DFT results

Compound, Space group, Case, Method, Remark, Result, observed
strontium copper arsenide SrCu4As2, "R-3m, #166", "Si(As) defect, with 25% silicon", r2SCAN+D3(BJ), -, density of states within about 0.4 eV of the Fermi level 0.241 states/eV per atom, -
Si3C2Ge, I-4m2, -, LAK, -, density of states within about 0.4 eV of the Fermi level 0.172 states/eV per atom, -
Fe2PtPd intermetallic, "I4/mmm, #139", -, PBEsol, -, density of states within about 0.4 eV of the Fermi level 0.717 states/eV per atom; spin polarisation near the Fermi level -47.76 %; largest spin moment on one atom 2.962 μB, -
Ru3Pt intermetallic, "Imm2, #44", "neutral Ru(Pt) defect, 36 atoms per supercell", WC, -, density of states within about 0.4 eV of the Fermi level 1.075 states/eV per atom, -
BiFeO3, R3c, -, r²SCAN, not the ground state, density of states within about 0.4 eV of the Fermi level 0.263 states/eV per atom; spin polarisation near the Fermi level -26.22 %; largest spin moment on one atom 4.011 μB, "ordered moment 3.9 μB (for Fe, give or take 0.2, including the spin that spreads onto neighbouring oxygen, at 5 K, by inelastic neutron scattering, on a single crystal)"
HfNbCN, "R3m, #160", "neutral V(Hf) defect, 28 atoms per supercell", PBE, -, density of states within about 0.4 eV of the Fermi level 0.266 states/eV per atom, -
nickeline (nickel arsenide), "P63/mmc, #194", "(11-20) face, thickness t = 7.3 Å", vdW-DF-cx, -, density of states within about 0.4 eV of the Fermi level 0.635 states/eV per atom, -
HfZr2CN2, P3m1, "P substituting for N (next to 3 Hf and 3 Zr), 25% P", PBE, -, density of states within about 0.4 eV of the Fermi level 0.287 states/eV per atom, -
La2Al2I, P63/mmc, "neutral I interstitial, 40-atom cell", r²SCAN, -, density of states within about 0.4 eV of the Fermi level 0.451 states/eV per atom, -
bcc iron, -, "Mo(Fe) defect, 1/32 substitution", PBE, doubtful, density of states within about 0.4 eV of the Fermi level 0.878 states/eV per atom; spin polarisation near the Fermi level 23.88 %; net spin moment of the cell 64.84 μB; largest spin moment on one atom 2.316 μB, -
VW2N3, Amm2, "Sn substituting for W (site 1 of 2), 25% Sn", r2SCAN+SOC, "doubtful: the average over energy may be far from the value at the Fermi level itself, and can even change the other way", density of states within about 0.4 eV of the Fermi level 0.400 states/eV per atom, -
ZrGa3 intermetallic, "I4/mmm, #139", "Al(Ga) defect (site 2 of 2), with 3.7% aluminum", r²SCAN, -, density of states within about 0.4 eV of the Fermi level 0.272 states/eV per atom, -
tungsten titanium iridium oxide WTiIr2O8, "Immm, #71", "neutral V(O) defect (next to 2 Ir and 1 W), 24 atoms per supercell", PBEsol, -, density of states within about 0.4 eV of the Fermi level 0.334 states/eV per atom, -
ZrAl3 (zirconium trialuminide), "Fmmm, #69", -, SCAN, -, density of states within about 0.4 eV of the Fermi level 0.271 states/eV per atom, -
titanium vanadium oxide TiVO4, "Cmmm, #65", -, PBEsol, -, density of states within about 0.4 eV of the Fermi level 0.432 states/eV per atom; spin polarisation near the Fermi level 86.33 %; largest spin moment on one atom 0.917 μB, -
tantalum tungsten sulfide TaWS4, "P-6m2, #187", "(0001) biaxial strain, ε∥ = +1%", PBE, -, density of states within about 0.4 eV of the Fermi level 0.331 states/eV per atom, -
hexagonal copper(II) sulfide, -, "Ag(Cu) defect (3-fold site), with 16.7% silver", PBEsol, -, density of states within about 0.4 eV of the Fermi level 0.323 states/eV per atom, -
zirconium titanium hydride ZrTi2H3, "Pm, #6", "Mo(Ti) defect (site 2 of 2), 1/8 substitution", PBE, -, density of states within about 0.4 eV of the Fermi level 0.645 states/eV per atom, -
2H-tantalum disulfide, -, "neutral H(i) defect, 24 atoms per supercell", PBE+D3(BJ), -, density of states within about 0.4 eV of the Fermi level 0.511 states/eV per atom, -
Ni3Cu3Al2 intermetallic, "P-4m2, #115", "neutral Cu(Ni) defect (site 1 of 3), 32 atoms per supercell", PBEsol, -, density of states within about 0.4 eV of the Fermi level 0.393 states/eV per atom, -
Si2CGe, "R3m, #160", -, GFN1-xTB (tight binding), -, density of states within about 0.4 eV of the Fermi level 0.104 states/eV per atom, -
B20 rhodium germanide, -, "As(Ge) defect, 1/16 substitution", r²SCAN, -, density of states within about 0.4 eV of the Fermi level 0.253 states/eV per atom, -
HfZr5 intermetallic, "P6/mmm, #191", -, PBEsol, -, density of states within about 0.4 eV of the Fermi level 0.960 states/eV per atom; energy of mixing from Zr and Hf in the P6/mmm structure -19.87 meV/atom, -
TaW2Si6, C2/m, -, rVV10, -, density of states within about 0.4 eV of the Fermi level 0.227 states/eV per atom, -